Simulation summary

Formula & Symmetry & Case & Functional & Result & expt. \\
\hline
triclinic AsGa3In2N4 & P1 & +2.4% uniaxial strain along [001] & PET-MAD-S 1.6 (machine-learned potential) & strain energy per atom 4.757 meV/atom; σ (uniaxial, tension positive) 4.367 GPa & - \\
orthorhombic MoTa & Cmmm & - & EAM (force field) & cell volume per atom 16.7 Å³ per atom & - \\
tetragonal NbO4Sc & P-4m2 & at 5 GPa & PBE & relative change in volume ΔV/V0 -2.871 % & - \\
ZrSeTe & - & sheet, -1% uniaxial strain in its plane, at right angles to a shortest lattice vector & r²SCAN & electronic DOS in a window of about ±0.2 eV centered on the Fermi energy 0.220 states/eV per atom & - \\
rhombohedral CN4Nb5 & R-3m & - & PET-MAD-S 1.6 (machine-learned potential) & VRH shear modulus G 89.18 GPa; E_VRH 241.2 GPa; C11 386.4 GPa; C12 195.3 GPa; C13 235.3 GPa; C33 342.7 GPa & - \\
tetragonal GeSb2Te4 & I-4m2 & at 1 GPa & PBEsol & cell length a 5.981 Å; cell length c 11.78 Å; crystal density 6.516 g/cc; mean NN distance 2.946 Å; smallest first-neighbour distance of antimony 2.991 Å; longest Sb bond length in the first coordination shell 3.040 Å & GeSb2Te4 (stable, layered, R-3m) at ambient pressure: density = 6.467 g/cm³ (calculated from lattice parameters) \\
cubic Cl3CsPb & - & - & vdW-DF-cx & computed lowest direct bandgap 2.031 eV & - \\
rhombohedral Ni3O6Te & R3 & no spin & r²SCAN & cell volume per atom 10.2 Å³ per atom & Ni3O6Te (R3): volume = 10.37 Å³/atom (292 K, diffraction) \\
monoclinic Ag10Cu2SbSn3 & Pm & - & PBE & electronic DOS in a window of about ±0.4 eV centered on the Fermi energy 0.262 states/eV per atom & - \\
trigonal S & P3_221 & +1.5% uniaxial strain along [1-100] & PET-MAD-S 1.6+D3(BJ) (machine-learned potential) & lowest Γ-point phonon frequency excluding acoustic modes (imaginary reported as negative) 115.5 cm-1 & - \\
Pt & Fm-3m & - & revPBE & electronic DOS in a window of about ±0.2 eV centered on the Fermi energy 1.924 states/eV per atom; average band velocity magnitude at EF 3.928 10⁵ m/s; VRH shear modulus G 55.45 GPa; E_VRH 154.1 GPa; C11 287.5 GPa; C12 205.2 GPa & shear modulus = 61 GPa (fcc, commercial purity), Young's modulus = 167 GPa (thin rod), C11 = 346.7 GPa (single crystal, 300 K), C12 = 251 GPa (cubic, single crystal, 298 K) \\
orthorhombic AlGaInSb3 & Imm2 & +3% shear strain between [010] and [100] & PBEsol & strain energy per atom 1.593 meV/atom; shear stress σs 0.552 GPa & - \\